First-principles data

Crystal, Space group, Case, experiment, Method, Remark, Result
CaMg2N2, P-3m1, -, -, vdW-DF3-opt2, -, volume 13 Å³/atom
TcReTi, No. 63, "wavelength: 633, thickness: 10", -, "PBEsol, for the best-conducting or the mean polarisation", above a zero of ε1 at 1.04 eV that is too damped to count, energy of the lowest plasmon for the best-conducting or the mean polarisation 15.61 eV
α-LaS2, No. 14, -, LaS2 (Pnma): volume 22.93 Å³/atom (diffraction), r²SCAN, -, volume 23 Å³/atom
TlInSe2, P2/m, -, -, r2SCAN+rVV10, without LO-TO splitting, highest zone-center phonon frequency 175 cm-1
RhLaP, No. 109, -, -, r²SCAN, -, volume 21 Å³/atom
Ba2PaSbO6, R3, -, -, "at 0 K, r2SCAN", -, largest clamped Pockels coefficient r 37.93 pm/V; largest clamped n³r 426.2 pm/V; clamped n³r over the permittivity along the field in the best direction 8.77 pm/V
epsilon-FeO2H, No. 31, -, "linear thermal expansion coefficient 8.7 10⁻⁶/K (give or take 2.3, at 300 K, by x-ray diffraction under pressure), linear thermal expansion coefficient 8.67 10⁻⁶/K (300 K, synchrotron X-ray diffraction)", "a learned potential, quasi-harmonic to first order, on a structure that the potential relaxed and DFT didn't", -, mean linear thermal expansion at 300 K by a learned potential 8.9 10⁻⁶/K; mean linear thermal expansion from 300 to 1000 K by a learned potential 11.3 10⁻⁶/K; mean Grüneisen parameter at 300 K by a learned potential 1.32; thermal pressure coefficient at 300 K by a learned potential 4.04 MPa/K; thermal expansion along a at 300 K by a learned potential 6.6 10⁻⁶/K; thermal expansion along b at 300 K by a learned potential 14.0 10⁻⁶/K
inverse spinel SnZn2O4, No. 74, -, -, r²SCAN, -, net magnetic moment 0.0 μB/atom
MnBaAsF, No. 129, -, -, HSE, -, theoretical band gap 1.9 eV
GaSbO4, No. 65, -, -, r2SCAN+rVV10, -, formation energy -1.9 eV/atom
BaMgS4, P4/nbm, -, -, r²SCAN, -, formation energy -1.2 eV/atom
Ba3(BO3)(PO4), P63mc, -, -, DD-r2SCANH with spin-orbit coupling, -, excess of the least direct gap over the band gap by DD-r2SCANH 0.00 eV